Ga3In2AsN4 (P1), uniaxially strained by +2.4% along [001] | GGA-PBEsol | calculated direct band gap: 0.212 eV
PbTiCa2O6 (Fm-3m) | LAK | calculated direct band gap: 2.487 eV
Al2InN3 (Cm) | PBE0@PBE | calculated direct band gap: 3.468 eV
GaAl3N4 (P3m1), -1.5% biaxial strain in the (0001) plane, other dimensions held | GGA-PBEsol | calculated direct band gap: 3.440 eV; vs lab value: Al0.75Ga0.25N (alloy, wurtzite, P63mc): band gap 5.25 eV (film, 300 K, deep-UV photoluminescence)
LaAlPAs (Pmm2) | PW91 | calculated direct band gap: 0.358 eV
ordered Mg0.5Zn0.5O (Cm), uniaxially strained by -1.2% along [010] | r²SCAN | calculated direct band gap: 2.344 eV; vs lab value: Mg0.5Zn0.5O (alloy, P63mc): band gap 4.5 eV (film)
TiZrBa2O6 (Fm-3m) | mBJ | calculated direct band gap: 3.208 eV
CuLi3B4C4 (P2/m), +3% [001] uniaxial strain, lateral dimensions fixed | r²SCAN | calculated direct band gap: 0.578 eV